Calculated properties

Crystal  Space group  System  observed  Functional  Result
niobium diselenide (NbSe2)  P63mc, #186  uniaxial [11-20] strain of -1%  unstrained NbSe2 (P-6m2): volume = 21.56 Å³/atom (diffraction)  rev-vdW-DF2  volume 22 Å³/atom
PoBiBr  P3m1  -  -  MS1  onset of the high-absorption region (α ≥ 10/μm) 1.670 eV; spectral reflectance at 589 nm 45.13 %; 589 nm refractive index 4.738; extinction coefficient k at 589 nm 1.272; 193 nm refractive index 0.690; extinction coefficient k at 193 nm 1.259
ReO3-type scandium fluoride  -  uniaxial [110] strain of -3%  -  MACE-MPA-0 (machine-learned potential)  E_strain 3.252 meV atom⁻¹; σ (uniaxial, tension positive) -2.006 GPa
Cu2In4LuY  Amm2, #38  -  -  r2SCAN  E_f -0.4 eV atom⁻¹